DFT results

Within r2SCAN+rVV10, white phosphorus (P-1, No. 2) is found to have a crystal density of 1.97 g/cm3, a decomposition energy (negative if stable) of 173 meV per atom and a cohesive energy (E<sub>coh</sub>) of 3.38 eV/atom. In experiments on it, the density is 1.88 g/cm³ (β white, low-temperature phase, actual measurement temperature unclear). In experiments on P (phase not stated), the cohesive energy is 3.43 eV per atom (0 K). Within DFT (PBEsol), uranium tantalum carbide (UTaC<sub>2</sub>) (R-3m, No. 166) is found to have a crystal density of 14.76 g/cm3, a decomposition energy (negative if stable) of -70 meV per atom and a density of states at the Fermi energy of 0.88 per eV per atom. Within r2SCAN meta-GGA, zinc beryllium oxide (ZnBeO<sub>2</sub>) (I-42d, No. 122) is found to have a crystal density of 4.93 g/cm3, a decomposition energy (negative if stable) of 43 meV per atom and a cohesive energy (E<sub>coh</sub>) of 5.00 eV/atom. Within optB86b-vdW, silver bismuth chloride (Ag<sub>3</sub>BiCl<sub>6</sub>) (R-3, No. 148) is found to have a crystal density of 4.82 g/cm3 and a decomposition energy (negative if stable) of 19 meV per atom. Within r2SCAN meta-GGA, rock-salt MgS (Fm-3m) is found to have a crystal density of 2.67 g/cm3, a decomposition energy (negative if stable) of -843 meV per atom and a cohesive energy (E<sub>coh</sub>) of 4.00 eV/atom. When it is measured, the density is 2.68 g/cm³ (cubic, theoretical density) and the cohesive energy is 4.04 eV per atom (with the zero-point energy taken out). Within r2SCAN meta-GGA, AsSc<sub>6</sub>Se<sub>5</sub> (C2/m, No. 12) is found to have a crystal density of 5.00 g/cm3, a decomposition energy (negative if stable) of 13 meV per atom, a cohesive energy (E<sub>coh</sub>) of 5.11 eV/atom and a density of states at the Fermi energy of 0.49 per eV per atom. Ga<sub>2</sub>O<sub>7</sub>Si<sub>2</sub> (P2<sub>1</sub>/c, No. 14) was studied in r2SCAN meta-GGA, where its crystal density equals 4.23 g/cm3, its decomposition energy (negative if stable) equals 32 meV per atom and its cohesive energy (E<sub>coh</sub>) equals 5.70 eV/atom. nickel palladium silicide (Ni<sub>3</sub>PdSi<sub>4</sub>) (P2<sub>1</sub>/m, No. 11) was studied in r2SCAN meta-GGA, where its crystal density equals 6.48 g/cm3, its decomposition energy (negative if stable) equals 30 meV per atom, its cohesive energy (E<sub>coh</sub>) equals 5.04 eV/atom and its density of states at the Fermi energy equals 0.28 per eV per atom. Within rev-vdW-DF2, ScIn2Se4 (R-3m) is found to have a crystal density of 5.06 g/cm3, a decomposition energy (negative if stable) of 91 meV per atom and a density of states at the Fermi energy of 0.56 per eV per atom. magnesium telluride (MgTe) (F-43m, No. 216) was studied in r2SCAN meta-GGA, where its crystal density equals 3.73 g/cm3, its decomposition energy (negative if stable) equals -525 meV per atom and its cohesive energy (E<sub>coh</sub>) equals 3.05 eV/atom. Measurements on MgTe (phase not stated) find a cohesive energy of 2.86 eV per atom (heats of formation). Measurements on MgTe (wurtzite, P63mc) find a density of 3.85 g/cm³. sodium mercury selenide (Na<sub>2</sub>Hg<sub>2</sub>Se<sub>3</sub>) (C2/c, No. 15) was studied in r2SCAN meta-GGA, where its crystal density equals 5.99 g/cm3, its decomposition energy (negative if stable) equals 34 meV per atom and its cohesive energy (E<sub>coh</sub>) equals 2.22 eV/atom. Within r2SCAN+U, FeNi<sub>15</sub>O<sub>32</sub>Si<sub>8</sub> (C2/m, No. 12) is found to have a crystal density of 5.29 g/cm3 and a decomposition energy (negative if stable) of 3 meV per atom. Within r2SCAN meta-GGA, the Gd-Mg-Cu compound GdMg<sub>2</sub>Cu (Cmcm, No. 63) is found to have a crystal density of 5.14 g/cm3, a decomposition energy (negative if stable) of 8 meV per atom, a cohesive energy (E<sub>coh</sub>) of 2.98 eV/atom and a density of states at the Fermi energy of 0.51 per eV per atom. cerium rhodium silicide (Ce<sub>3</sub>Rh<sub>4</sub>Si<sub>4</sub>) (Immm, No. 71) was studied in r2SCAN meta-GGA, where its crystal density equals 7.61 g/cm3, its decomposition energy (negative if stable) equals 3 meV per atom, its cohesive energy (E<sub>coh</sub>) equals 5.83 eV/atom and its density of states at the Fermi energy equals 1.02 per eV per atom. HfZrO4 (P-4m2) was studied in r2SCAN meta-GGA, where its crystal density equals 8.25 g/cm3, its decomposition energy (negative if stable) equals 38 meV per atom and its cohesive energy (E<sub>coh</sub>) equals 7.64 eV/atom. Within r2SCAN meta-GGA, tantalum iron silicide (TaFeSi<sub>2</sub>) (Immm, No. 71) is found to have a crystal density of 9.41 g/cm3, a decomposition energy (negative if stable) of 25 meV per atom, a cohesive energy (E<sub>coh</sub>) of 5.92 eV/atom and a density of states at the Fermi energy of 0.36 per eV per atom.